Simulation summary

[HSE06] KSc₃In₂Se₂S₄ in C2/m, No. 12: computed smallest direct gap = 1.51 eV, computed electronic band gap Eg with SOC included = 1.46 eV
[r2SCAN] YCuZr₂O₆ in R3̄m, No. 166: formation energy per atom = -3.23 eV per atom
[r2SCAN] BaPbSe2 in Fd-3m, (100) surface: surface energy per unit area = 0.25 J/m²
[HSEsol] calcium ferrite-type CaAl2O4 in Pnma: V/N = 9.2 Å³ per atom; vs lab value: CaAl2O4 (P21/c): volume 12.73 Å³/atom (diffraction)
[r2SCAN] PtAg₂ in P6₃/mmc, No. 194, face: (0 0 1): weighted surface energy of the Wulff shape = 1.18 J/m², fraction of the Wulff shape covered by the predominant {hkl} family = 24 %, Wulff shape flatness = 1, elongation ratio of the Wulff shape = 1.01, sphericity of the equilibrium crystal shape = 0.93, E_form (5 nm NP) = 0.103 eV per atom
[r2SCAN+U] AlMoO₃ in P2₁/m, No. 11: magnetization M = 0.00 Bohr magnetons per atom
[r2SCAN] Ta₂N₃ in P6₃/mmc, No. 194: crystal density = 10.54 g/cc, atomization energy per atom = 6.80 eV per atom, density of states at the Fermi energy = 0.432 per eV per atom
[r2SCAN] LaVO₃ in Pnma, No. 62: max. atomic moment = 1.41 μ_B, net magnetization = 0.00 T, energy of the lowest non-ferromagnetic order relative to the ferromagnetic state = -38 meV per magnetic atom; vs lab value: ordered moment 1.3 μB (distorted perovskite, for V, neutron scattering)
[r2SCAN+U] Cu₂Ni₄(TeO₆)(TeO₃)₂ in P2₁2₁2, No. 18: crystal density = 5.82 g/cc, energy above the convex hull of competing phases = 32 meV/atom
[r2SCAN+rVV10] CuInHfSe₃ in Cmcm, No. 63, (010)-oriented surface: surface energy per unit area = 0.29 J/m²
[r2SCAN] PaHfMoRe₃ in P6₃mc, No. 186: V/N = 18.2 Å³ per atom
[RPBE against the same mixture relaxed again] MgGe(BO₃)₂ in R3̄, No. 148, compare: mixture: RPBE formation energy with respect to the mixture of competing phases = 25 meV/atom